Computed values

DFT-LDA predicts that a (112̄0)-oriented surface of hexagonal AlCu (P6̄m2) (8.3 Å thick) has a WF of 4.25 eV.

DFT (PBE) gives a (0001)-oriented surface of 4H-germanium (P6₃/mmc) (20.0 Å thick hydrogen-passivated film) a WF of 4.31 eV.

DFT (PBEsol) predicts that a (110)-oriented surface of Heusler Ni₂MnSn (Fm3̄m) (6.3 Å thick) has a WF of 4.60 eV.

DFT (PBEsol) gives a (101)-oriented surface of tetragonal CoNiSi₄ (P4/mmm) (12.3 Å thick) a WF of 4.96 eV.

r2SCAN meta-GGA gives a (101̄0)-oriented surface of hexagonal NbSiC₂ (P6₃mc) (11.0 Å thick) a WF of 3.89 eV.

rev-vdW-DF2 predicts that a sheet of rhombohedral Ge₂MnTe₄ (R3m) (1L) has a WF of 4.85 eV.

DFT (PBE) predicts that a (010)-oriented surface of orthorhombic Ti₅CN₄ (Immm) (6.4 Å thick) has a WF of 3.09 eV.

r2SCAN meta-GGA predicts that a (0001)-oriented surface of rhombohedral TaW₃ (R3̄m) (4.6 Å thick) has a WF of 3.81 eV.

DFT (PBEsol) gives the (001) surface of AgCu (P4/nmm) (21.5 Å film) a WF of 4.56 eV.

DFT (PBE) predicts that a (112̄0)-oriented surface of hexagonal HfMoN₂ (P6̄m2) (4.4 Å thick) has a WF of 3.92 eV.

DFT (PBEsol) predicts that the (110) surface of PdNiGeSi (Pmm2) (9.4 Å film) has a WF of 4.76 eV.

r2SCAN meta-GGA predicts that a (110)-oriented surface of cubic Li (lithium) (Im3̄m) (12.1 Å thick) has a WF of 3.25 eV. When Li (Im-3m) is measured, the work function is 2.9 eV.

DFT-LDA gives a (100)-oriented surface of orthorhombic ordered Mo₀.₅W₀.₅Si₂ (Cmmm) (6.8 Å thick) a WF of 4.49 eV.

DFT (PBEsol) gives a (001)-oriented surface of tetragonal CuAuSn (I4/mmm) (13.0 Å thick) a WF of 4.49 eV.

DFT (PBEsol) predicts that a (0001)-oriented surface of rhombohedral Li₃Ga₂ (R3̄m) (18.4 Å thick) has a WF of 4.33 eV.

r2SCAN meta-GGA predicts that the (11-20) surface of δ-WN (P-6m2) (5.7 Å film) has a WF of 4.53 eV. Measurements on WN (phase not stated) find a work function of 5 eV.

DFT (PBEsol) predicts that a sheet of Zr2Sn2S4TeSe3 (remark: doubtful) has a WF of 5.91 eV.

DFT-LDA gives a (001) film of NiSi (nickel monosilicide) (thickness ~14 Å, Pt replacing the outermost Ni atoms) a WF of 4.71 eV.

vdW-DF2 gives a (001)-oriented surface of tetragonal OsGa₃ (P4₂/mnm) (10.1 Å thick) a WF of 4.67 eV.

rev-vdW-DF2 gives a (110)-oriented surface of tetragonal WGeSi (I4mm) (18.4 Å thick) a WF of 4.63 eV.

r2SCAN meta-GGA predicts that a (111)-oriented surface of Cu3Au-type Pt₃Mn (9.1 Å thick) has a WF of 5.11 eV.

DFT (PBEsol) predicts that a (110)-oriented surface of half-Heusler TaFeSb (F4̄3m) (14.7 Å thick) (remark: doubtful) has a WF of 4.27 eV.

DFT (PBEsol) predicts that a (101̄1)-oriented surface of rhombohedral Sn₄As₃ (R3̄m) (3.5 Å thick) has a WF of 4.42 eV.

r2SCAN meta-GGA predicts that a (100)-oriented surface of tetragonal CoNi₂Si₆ (I4/mmm) (3.8 Å thick) has a WF of 4.55 eV.

PW91 predicts that a (112̄0)-oriented surface of hexagonal ordered Zr₀.₅Ti₀.₅N (P6̄m2) (9.1 Å thick) has a WF of 3.63 eV.

r2SCAN meta-GGA gives the (100) surface of HfVSi (P4/nmm) (3.6 Å film) a WF of 3.95 eV.

r²SCAN+SOC gives the (110) surface of Ta2WRu (P4/mmm) (6.7 Å film) a WF of 4.71 eV.

DFT (PBE) predicts that a (112̄0)-oriented surface of H-phase Ti₂AlN (4.5 Å thick) has a WF of 3.69 eV.

rev-vdW-DF2 predicts that a (010)-oriented surface of orthorhombic PdSeS (Pca2₁) (11.7 Å thick) has a WF of 4.52 eV.

DFT (PBEsol) predicts that the (11-20) surface of CoAg (P-6m2) (9.3 Å film) has a WF of 4.32 eV.

RPBE gives a (101̄0)-oriented surface of hexagonal Li₅Mg (P6̄2m) (4.6 Å thick) a WF of 2.37 eV.

DFT (PBE) gives a (101̄0)-oriented surface of rhombohedral MgAl (R3̄m) (6.2 Å thick) a WF of 3.94 eV.